Computed values

compound & lab value & method & cell volume per atom [A^3/atom] \\
\hline
lanarkite-type MoO$_5$Pb$_2$ & volume = 16.98 Å³/atom (diffraction) & DFT-PBEsol & 17 \\